DFT results

[PBE0] delafossite AgInO2 [R-3m]: formation energy = -1.09 eV per atom
[GGA-PBEsol] orthorhombic PdS2 [Pbca]: formation energy = -0.33 eV per atom [experimental value: formation enthalpy -78.211 kJ/mol (298 K)]
[LDA] rhombohedral titanous fluoride: formation energy = -3.54 eV per atom [experimental value: formation enthalpy -1435 kJ/mol (298 K)]
[revPBE, Reuss's bound, as under hydrostatic pressure] szomolnokite (FeSO4·H2O) [C2/c]: bulk modulus = 36 GPa [experimental value: bulk modulus 45 GPa (high-pressure diffraction)]
[HSE06+D3] galaxite (manganese(II) aluminate) (remark: D3 may have made this false): volume = 9.6 Å³ per atom
[LAK] orthorhombic La3LuSe6 [Pnnm]: lattice constant a = 14.987 Å, lattice constant b = 18.034 Å, lattice constant c = 4.234 Å [experimental value: a = 14.62, b = 17.574, c = 4.154 Å (193 K, diffraction, on the paper's own axes)]
[vdW-DF-cx] orthorhombic osmium diboride [Pmmn]: lattice constant a = 2.871 Å, lattice constant b = 4.689 Å, lattice constant c = 4.081 Å [experimental value: a = 4.686, b = 2.873, c = 4.078 Å (orthorhombic OsB2 type, 300 K, Pmmn setting, powder XRD, on the paper's own axes)]
[LDA] brucite MDH: bulk modulus = 72 GPa [experimental value: bulk modulus 42 GPa (brucite)]
[SCAN] farringtonite tribasic magnesium phosphate: lattice constant a = 5.067 Å, lattice constant b = 8.166 Å, lattice constant c = 8.810 Å, cell angle β = 120.88 degrees [experimental value: a = 7.604, b = 8.239, c = 5.079 Å (farringtonite, Mg3(PO4)2-I, 298 K, P21/n setting, powder XRD, on the paper's own axes)]
[r²SCAN+rVV10] cubic Bi12GeO20 [I23]: volume = 15.7 Å³ per atom [experimental value: volume 15.82 Å³/atom (diffraction)]
[PET-MAD, Reuss's bound at 300 K, on a structure that the potential relaxed and DFT didn't] B2 nickel monoaluminide [Pm-3m]: bulk modulus = 135 GPa [experimental value: bulk modulus 158 GPa]
[PBE0] orthorhombic chromium(III) oxide chloride [Pmmn]: formation energy = -1.95 eV per atom [experimental value: formation enthalpy -566.47 kJ/mol (298 K)]
[RPBE] orthorhombic AgK2S4V [Fddd]: lattice constant a = 5.923 Å, lattice constant b = 13.749 Å, lattice constant c = 23.688 Å [experimental value: a = 5.807, b = 12.939, c = 22.296 Å (diffraction, on the paper's own axes)]
[rVV10] monoclinic CdCuO6Se2 [P21/c]: lattice constant a = 7.681 Å, lattice constant b = 10.488 Å, lattice constant c = 7.276 Å, cell angle β = 93.73 degrees
[PET-MAD, harmonic, on a structure that the potential relaxed and DFT didn't] rock-salt lithium iodide (remark: without LO-TO splitting): highest zone-center phonon frequency = 131 cm⁻¹ [experimental value: LiI (Fm-3m): highest zone-centre phonon 144 cm⁻¹ (film, far-infrared transmission)]
[LAK] AsCV2 MAX phase: net magnetic moment = 0.00 μB per atom
[r²SCAN+rVV10] rhombohedral Bi2Te3 [R-3m]: static dielectric constant = 74.1 [experimental value: static permittivity 75 (along c)]
[optB88-vdW] α-BIBO: isotropic shear modulus = 30.9 GPa, isotropic Young's modulus = 76.6 GPa, isotropic Poisson's ratio = 0.238, elastic constant C11 = 219 GPa, elastic constant C12 = 64.7 GPa, elastic constant C13 = 67.2 GPa
[PBE+D3] yellow-phase caesium tin iodide [Pnma]: volume = 43.5 Å³ per atom [experimental value: volume 43.59 Å³/atom (300 K, diffraction)]
[r²SCAN] calcium magnesium orthosilicate olivine: cohesive energy = 6.05 eV per atom
[BLYP] orthorhombic La2S5Zr [Pnma]: lattice constant a = 12.032 Å, lattice constant b = 8.257 Å, lattice constant c = 7.641 Å [experimental value: a = 11.478, b = 8.201, c = 7.38 Å (100 K, diffraction, on the paper's own axes)]
[PBE0] hexagonal Pb3Sc5 [P63/mcm]: volume = 24.1 Å³ per atom [experimental value: volume 23.90 Å³/atom (diffraction)]
[r²SCAN+D3] cubic Ga4Mn [Im-3m] (remark: in its own antiferromagnetic order): net magnetic moment = 0.00 μB per atom
[r²SCAN] anatase titanium(IV) oxide [I41/amd] (remark: the highest of several in any direction): LO phonon at Γ = 858 cm⁻¹